First-principles data

## zinc blende BeS, P = 3 GPa
PBEsol results
cell volume per atom: 14 Å^3/atom

## rock salt PbS, initial structure: rock salt
PBEsol results
unit-cell edge length a: 5.902 Å
ρ: 7.731 g/cm³
avg. NN distance r$_{NN}$: 2.951 Å
shortest distance between lead and a neighbouring atom: 2.951 Å
experimental value: a = 5.936 Å (galena), density 7.61 g/cm³ (cubic)

## CdO (Fm-3m), -1.5% (111) biaxial strain
SevenNet-0 (machine-learned potential) results
cell volume per atom: 13 Å^3/atom
experimental value: unstrained CdO (Fm-3m): volume 12.94 Å³/atom (diffraction)

## Zr$_{2}$TaC$_{2}$N (P-3m1)
r2SCAN results
cell volume per atom: 12 Å^3/atom

## MoSb (P-6m2)
PBEsol results
E$_{f}$: 0.2 eV/atom

## Sr$_{3}$LaBi$_{2}$ (Immm)
vdW-DF results
remark: doubtful: it includes the strain energy of another functional's geometry
E$_{f}$: -0.8 eV/atom

## In2AlN3 (I-4m2), +3.6% uniaxial strain along [001]
HSE06@PBE results
calculated electronic band gap: 1.4 eV

## B2 CoAl
LDA results
elastic stiffness c44: 161.9 GPa
polycrystalline Poisson's ratio ν (Hill average): 0.247
longitudinal sound velocity v$_{l}$ (polycrystalline): 7.561 km/s
transverse acoustic velocity v$_{T}$ in polycrystalline form: 4.383 km/s
elastic-constant Debye temperature T$_{D}$: 654.4 K
experimental value: Debye temperature 630 K (calorimetric, adiabatic low-temperature calorimetry)

## zinc blende ZnS (F-43m)
PBEsol results
average lattice thermal conductivity at room temperature: 41.89 W/m·K
mean phonon thermal conductivity κ$_{ph}$ at room temperature, excluding phonon-isotope scattering: 48.42 W/m·K
experimental value: thermal conductivity 0.26 W/(cm K), or 26 W/(m K) (zincblende, 300 K)

## rock salt ScAs
PBE results
cell volume per atom: 21 Å^3/atom
experimental value: volume 20.39 Å³/atom (diffraction)

## TaMoC$_{2}$ (P-3m1)
PBEsol results
remark: without LO-TO splitting
ω$_{max}$(Γ): 670 cm-1

## rock salt BaS, -1% (001) biaxial strain
PBE+D3 results
directionally averaged hole effective mass (harmonic mean): 0.546 m₀
E$_{strain}$: 2.386 meV/atom
mean in-plane stress σ$_{∥}$ (positive = tensile): -1.208 GPa

## MgTiSe3 (R-3)
PBE results
elastic-constant Debye temperature T$_{D}$: 283.4 K

## RuNi (R-3m)
PBEsol results
elastic-constant Debye temperature T$_{D}$: 522.1 K

## AuAg$_{2}$In (P3m1)
r2SCAN results
E$_{f}$: 0.0 eV/atom

## PbCdSe$_{2}$ (R-3m)
PET-OMAD-S (machine-learned potential) results
B$_{0}$: 57 GPa

## Pd2CuAu (P3m1)
PET-OMat-S (machine-learned potential) results
elastic stiffness c44: 38.31 GPa
polycrystalline Poisson's ratio ν (Hill average): 0.372
longitudinal sound velocity v$_{l}$ (polycrystalline): 4.011 km/s
transverse acoustic velocity v$_{T}$ in polycrystalline form: 1.813 km/s
elastic-constant Debye temperature T$_{D}$: 245.6 K

## AuPd$_{2}$In (P-3m1)
PBEsol results
remark: without LO-TO splitting
ω$_{max}$(Γ): 220 cm-1

## PtAlCu$_{2}$ (I-4m2)
EAM (force field) results
elastic stiffness c44: 60.89 GPa
polycrystalline Poisson's ratio ν (Hill average): 0.370
longitudinal sound velocity v$_{l}$ (polycrystalline): 3.999 km/s
transverse acoustic velocity v$_{T}$ in polycrystalline form: 1.816 km/s
elastic-constant Debye temperature T$_{D}$: 258.3 K

## 2H-SiC (P6$_{3}$mc), -1.6% (11-20) biaxial strain
GFN1-xTB (tight binding) results
calculated electronic band gap: 2.7 eV
experimental value: unstrained SiC (2H, P63mc): band gap 3.2 eV

## SrPb (P4/mmm)
PBE results
cell volume per atom: 36 Å^3/atom
experimental value: SrPb (Cmcm): volume 35.66 Å³/atom (diffraction)

## zinc blende AlAs, -1% uniaxial strain parallel to [111]
PBE results
electron effective mass: 0.33 m₀
experimental value: unstrained AlAs (zincblende, F-43m): electron mass 0.35 m_e (X minimum)

## Ta3AlC (Pm-3m)
r2SCAN results
electronic DOS in a window of about ±0.2 eV centered on the Fermi energy: 1.270 states/eV per atom

## perovskite KZnF3 (Pm-3m), at 3 GPa
PBEsol results
cell volume per atom: 13 Å^3/atom
experimental value: KZnF3 (Pm-3m) at ambient pressure: volume 13.29 Å³/atom (diffraction)

## hcp Y (P6$_{3}$/mmc)
PBEsol results
elastic stiffness c13: 24.18 GPa
elastic stiffness c33: 83.42 GPa
elastic stiffness c44: 25.91 GPa
polycrystalline Poisson's ratio ν (Hill average): 0.239
longitudinal sound velocity v$_{l}$ (polycrystalline): 4.061 km/s
transverse acoustic velocity v$_{T}$ in polycrystalline form: 2.377 km/s
experimental value: C13 21 GPa (hcp, single crystal, 300 K), C33 76.9 GPa (295 K, measured values compiled by Hearmon), C44 24.31 GPa (hcp, single crystal, 300 K), Poisson's ratio 0.27 (α), longitudinal speed of sound 4.1 km/s (293 K), transverse speed of sound 2420 m/s (α)

## NaLiSe (F-43m)
PBE results
mixing energy relative to Li$_{2}$Se and Na$_{2}$Se in the Fm-3m structure: 59.99 meV/atom

## SnSi$_{3}$ (P-4m2), +1.5% (001) biaxial strain
GW (G₀W₀@PBE) results
calculated electronic band gap: 0.8 eV

## D022 TaGa$_{3}$
r2SCAN results
electronic DOS in a window of about ±0.2 eV centered on the Fermi energy: 0.158 states/eV per atom
⟨v$_{F}$⟩: 3.870 10⁵ m/s
Drude plasma energy ħω_p averaged over directions: 2.462 eV
ω$_{p}$ ∥ c: 2.431 eV
directionally averaged resistivity–mean free path product: 43.20 10⁻¹⁶ Ω m²
in-plane ρ$_{0}$ × λ (⊥ c): 46.91 10⁻¹⁶ Ω m²

## InAlO$_{3}$ (R3m), -1.5% (0001) biaxial strain
PBEsol results
perpendicular strain ε$_{⊥}$ along the (0001) normal: 1.213 %

## zinc blende CdTe (F-43m), P = 3 GPa
r2SCAN results
calculated min. direct gap: 1.366 eV
experimental value: CdTe (β, F-43m) at ambient pressure: band gap 1.44 eV (300 K)

## ZrS (P4/nmm), +6.75% shear strain between [100] and [001]
AM05 results
electronic DOS in a window of about ±0.2 eV centered on the Fermi energy: 0.649 states/eV per atom
E$_{strain}$: 8.725 meV/atom
shear stress τ: 2.508 GPa

## purple plague (AuAl$_{2}$)
PBEsol results
remark: without LO-TO splitting
ω$_{max}$(Γ): 264 cm-1